In the lab, Al9 Co2 Sr1 (P6/mmm) shows a band gap of 0 eV (a metal, no gap). According to r²SCAN, Al9 Co2 Sr1 (P6/mmm) has a calculated band gap of 0.0 eV. Experiment gives Cu2MgSnS4 (I-42m) a band gap of 1.6 eV. At the r²SCAN level, Cu2MgSnS4 (I-42m) shows a calculated band gap of 0.6 eV.